First-principles data

| crystal | symmetry | lab value | functional | remark | result |
|---|---|---|---|---|---|
| K2RhHfO6 | Fm-3m | - | r2SCAN | - | largest atomic magnetic moment 1.07 Bohr magnetons; magnetisation μ0M 0.00 T; absolute spin polarisation at the Fermi level 0.0 %; energy gain of the FM state over the most stable alternative spin configuration -72.6 meV per magnetic atom |
| monoclinic CeMg8Zn | Cm, monoclinic | - | r2SCAN | the magnetic order is undecided | largest atomic magnetic moment 0.77 Bohr magnetons; magnetisation μ0M 0.00 T; absolute spin polarisation at the Fermi level 0.0 %; energy gain of the FM state over the most stable alternative spin configuration -1 meV per magnetic atom |
| cubic CrTi2O4 | Fd-3m, cubic | - | r2SCAN | - | largest atomic magnetic moment 3.20 Bohr magnetons; magnetisation μ0M 0.87 T; absolute spin polarisation at the Fermi level 72 %; energy gain of the FM state over the most stable alternative spin configuration 18 meV per magnetic atom |
| FeZn | P4/mmm | - | r2SCAN | - | largest atomic magnetic moment 2.73 Bohr magnetons; magnetisation μ0M 1.17 T; absolute spin polarisation at the Fermi level 38 %; energy gain of the FM state over the most stable alternative spin configuration 48.9 meV per magnetic atom |
| tetragonal Mn4Fe3S8 | I-4m2, tetragonal | - | r²SCAN+rVV10 | - | largest atomic magnetic moment 3.96 Bohr magnetons; magnetisation μ0M 0.23 T; energy gain of the FM state over the most stable alternative spin configuration -369.3 meV per magnetic atom |
| rhombohedral NaMnWCl6 | R3, rhombohedral | - | r²SCAN+U | - | largest atomic magnetic moment 4.47 Bohr magnetons; magnetisation μ0M 0.11 T; energy gain of the FM state over the most stable alternative spin configuration -34 meV per magnetic atom |
| YCo5 | P6/mmm | ordered moment = 1.48 μB (for Co, 290 K, neutron powder diffraction), saturation magnetisation = 1.06 T (CaCu5 type, 298 K) | PBE | - | largest atomic magnetic moment 1.59 Bohr magnetons; magnetisation μ0M 1.00 T; absolute spin polarisation at the Fermi level 81 %; energy gain of the FM state over the most stable alternative spin configuration 61 meV per magnetic atom |
| tetragonal K3FeO4 | I-42m, tetragonal | - | PBE | - | largest atomic magnetic moment 1.94 Bohr magnetons; magnetisation μ0M 0.00 T; energy gain of the FM state over the most stable alternative spin configuration -4 meV per magnetic atom |
| NaTi2Se3 | P-3m1 | - | r2SCAN | - | largest atomic magnetic moment 1.08 Bohr magnetons; magnetisation μ0M 0.00 T; absolute spin polarisation at the Fermi level 0.0 %; energy gain of the FM state over the most stable alternative spin configuration -29 meV per magnetic atom |
| tetragonal TlBa4Cu3O8 | I4/mmm, tetragonal | - | r2SCAN | - | largest atomic magnetic moment 0.41 Bohr magnetons; magnetisation μ0M 0.00 T; energy gain of the FM state over the most stable alternative spin configuration -30.4 meV per magnetic atom |
| orthorhombic Ca2MnAlO5 | Ima2, orthorhombic | - | r²SCAN+U | - | largest atomic magnetic moment 3.37 Bohr magnetons; magnetisation μ0M 0.43 T; absolute spin polarisation at the Fermi level 100 %; energy gain of the FM state over the most stable alternative spin configuration 5 meV per magnetic atom |
| tetragonal PaMg2 | I4/mmm, tetragonal | - | r2SCAN | the magnetic order is undecided | largest atomic magnetic moment 0.85 Bohr magnetons; magnetisation μ0M 0.18 T; absolute spin polarisation at the Fermi level 38 %; energy gain of the FM state over the most stable alternative spin configuration 3.9 meV per magnetic atom |
| delafossite AgCrO2 | R-3m | - | r²SCAN+U | - | largest atomic magnetic moment 2.47 Bohr magnetons; magnetisation μ0M 0.00 T; energy gain of the FM state over the most stable alternative spin configuration -3.6 meV per magnetic atom |
| Mn3Ni6Ge4 | P6/mmm | - | r2SCAN | - | largest atomic magnetic moment 4.05 Bohr magnetons; magnetisation μ0M 0.38 T; absolute spin polarisation at the Fermi level 41 %; energy gain of the FM state over the most stable alternative spin configuration -48 meV per magnetic atom |
| LiFe3O6 | R3 | - | r²SCAN+U | - | largest atomic magnetic moment 3.84 Bohr magnetons; magnetisation μ0M 0.36 T; energy gain of the FM state over the most stable alternative spin configuration -84 meV per magnetic atom |
| monoclinic Ca4VO5 | C2/m, monoclinic | - | r²SCAN+U | - | largest atomic magnetic moment 2.28 Bohr magnetons; magnetisation μ0M 0.00 T; energy gain of the FM state over the most stable alternative spin configuration -52 meV per magnetic atom |
| orthorhombic UNi2B2 | Pmma, orthorhombic | - | r2SCAN | - | largest atomic magnetic moment 1.57 Bohr magnetons; magnetisation μ0M 0.00 T; absolute spin polarisation at the Fermi level 0.0 %; energy gain of the FM state over the most stable alternative spin configuration -6.3 meV per magnetic atom |
| GdIrBi | Pnma | - | r2SCAN | the magnetic order is undecided | largest atomic magnetic moment 7.06 Bohr magnetons; magnetisation μ0M 0.00 T; absolute spin polarisation at the Fermi level 0.0 %; energy gain of the FM state over the most stable alternative spin configuration -1 meV per magnetic atom |
| orthorhombic UFe2SiC | Cmcm, orthorhombic | - | r2SCAN | - | largest atomic magnetic moment 1.87 Bohr magnetons; magnetisation μ0M 0.00 T; absolute spin polarisation at the Fermi level 0.0 %; energy gain of the FM state over the most stable alternative spin configuration -32 meV per magnetic atom |
| cubic Fe3Co4Ge | Im-3m, cubic | - | r2SCAN | - | largest atomic magnetic moment 3.12 Bohr magnetons; magnetisation μ0M 1.97 T; absolute spin polarisation at the Fermi level 14 %; energy gain of the FM state over the most stable alternative spin configuration 194 meV per magnetic atom |
| orthorhombic MoFeBe | Cmcm, orthorhombic | - | r2SCAN | - | largest atomic magnetic moment 2.20 Bohr magnetons; magnetisation μ0M 0.74 T; absolute spin polarisation at the Fermi level 19 %; energy gain of the FM state over the most stable alternative spin configuration 13 meV per magnetic atom |
| spinel FeCr2S4 | Fd-3m, cubic | ordered moment = 4.2 μB (for Fe, at 4.2 K, by neutron diffraction, on a powder), saturation moment per atom = 0.2686 μB (normal spinel, single crystal, 4.2 K, SQUID magnetometry) | PBE | - | largest atomic magnetic moment 2.93 Bohr magnetons; magnetisation μ0M 0.19 T; absolute spin polarisation at the Fermi level 99 %; energy gain of the FM state over the most stable alternative spin configuration -149 meV per magnetic atom |
| tetragonal NiFeO(AsO4) | P4122, tetragonal | - | r²SCAN+U | - | largest atomic magnetic moment 4.01 Bohr magnetons; magnetisation μ0M 0.00 T; energy gain of the FM state over the most stable alternative spin configuration -50.4 meV per magnetic atom |
| monoclinic CrVO3(OH) | P21, monoclinic | - | r²SCAN+U+rVV10 | - | largest atomic magnetic moment 2.38 Bohr magnetons; magnetisation μ0M 0.77 T; energy gain of the FM state over the most stable alternative spin configuration 14.8 meV per magnetic atom |